MS1 run on rutile GeO₂ in P4₂/mnm, shear strain of +6.75% between the [001] and [110] directions finished: theoretical bandgap = 2.16 eV; vs experiment: unstrained GeO2 (rutile, P42/mnm): band gap 4.68 eV (10 K, optical absorption)
WC run on LiBa₂AgBi₂ in P-6m2 (remark: doubtful: the result may owe much to the strain of another method's geometry) finished: theoretical bandgap = 0.00 eV